compound  space group  method  remark  volume [Å³ per atom]  measured
Li<sub>2</sub>TaNbO<sub>6</sub>  R3, #146  SevenNet-l3i5+D3(BJ) (machine-learned potential)  -  10.7  -
CaGa<sub>2</sub>GeTe  P6<sub>3</sub>mc, #186  GGA-PBE  -  27.2  -
zinc-blende CuCl  -  GFN1-xTB (tight binding)  -  20.9  volume = 19.90 Å³/atom (diffraction)
hcp Pd  -  GGA-PBEsol  -  14.7  Pd (Fm-3m): volume = 14.71 Å³/atom (diffraction)
Fe<sub>3</sub>Ni<sub>5</sub>  P2/m, #10  EAM (force field)  -  11.1  -
Pt2GeSi  P21/m  GGA-PBEsol  -  15.5  -
Li2BiNbO6  R3  MACE-MPA-0 (machine-learned potential)  -  11.7  -
MgZnO2  Cmmm  GGA-PBEsol  -  12.4  -
Hf<sub>3</sub>CN<sub>2</sub>  P2<sub>1</sub>/m, #11  GGA-PBEsol  -  11.6  -
Nb  -  LDA  -  17.0  volume = 18.56 Å³/atom (diffraction)
TaSiC<sub>2</sub>  P6<sub>3</sub>mc, #186  GGA-PBE  -  12.4  -
Al₄TeSSe₂  P3m1, trigonal  PBE+D3(BJ)  -  25.1  -
InGaNSb  R3m, #160  GGA-PBEsol  -  21.4  -
Cd<sub>3</sub>ZnTe<sub>4</sub>  P-43m, #215  Stillinger-Weber (force field)  -  32.5  -
SrIn<sub>2</sub>P<sub>2</sub>  P6<sub>3</sub>/mmc, #194  GGA-PBE  -  27.0  volume = 25.86 Å³/atom (90 K, diffraction)
ScAl<sub>3</sub>N<sub>4</sub>  Pm-3m, #221  GGA-PBEsol  -  9.2  -
Li<sub>4</sub>CuAgAu<sub>2</sub>O<sub>4</sub>  Fmm2, #42  GGA-PBEsol  -  12.6  -
WVGe<sub>4</sub>  F222, #22  GGA-PBE  -  15.4  -
Bi<sub>3</sub>Se<sub>4</sub>  R-3m, #166  r2SCAN+D4  -  29.3  volume = 29.67 Å³/atom (diffraction)
MgZnS<sub>2</sub>  P-4m2, #115  PET-OMat-S (machine-learned potential)  -  21.6  -
AlIn  P4/mmm, #123  PET-OMat-S (machine-learned potential)  doubtful: it relaxed to a cell whose proportions differ from the given one's by over 8%  22.1  -
CoAlO<sub>3</sub>  R-3, #148  PET-OMAD-S (machine-learned potential)  -  8.5  -
Mg<sub>5</sub>CdTe<sub>5</sub>Se  P31m, #157  PET-OMat-S (machine-learned potential)  -  33.5  -
Nb<sub>4</sub>C<sub>3</sub>  Fmmm, #69  LDA  -  12.2  -